Computed values

We ran GGA-PBE on zincblende silicon carbide (at a pressure of 5 GPa) (remark: without LO-TO splitting) and found that its top zone-centre optical mode is 797 cm^-1. Experiment gives SiC (3C (zinc blende), F-43m) at ambient pressure a highest zone-centre phonon of 797.5 cm⁻¹ (292 K, FTIR reflectance).
When Rb₂K₄V₂O₇ (space group Pc) is calculated with PBE+U, the highest spin magnetic moment among all atomic sites is 0.930 μB.
When HfZr3S8 (space group P-4m2) is calculated with SCAN, the calculated band-gap energy is 1.23 eV.
When Ba2TiSnO6 (space group Fm-3m) is calculated with GLLB-SC, the calculated band-gap energy is 5.22 eV.